| Compound | Symmetry | Case | experiment | Method | Result |
|---|---|---|---|---|---|
| Nb3Si4C7 | R3m, No. 160 | - | - | SevenNet-0 (machine-learned potential) | V/N 12 Å3/atom |
| Zn5In2S8 | I-4m2, No. 119 | +1.6% uniaxial deformation along [110] | unstrained Zn5In2S8 (P3m1): band gap = 2.88 eV (powder, diffuse reflectance) | PBEsol0 | calculated bandgap energy 3.1 eV |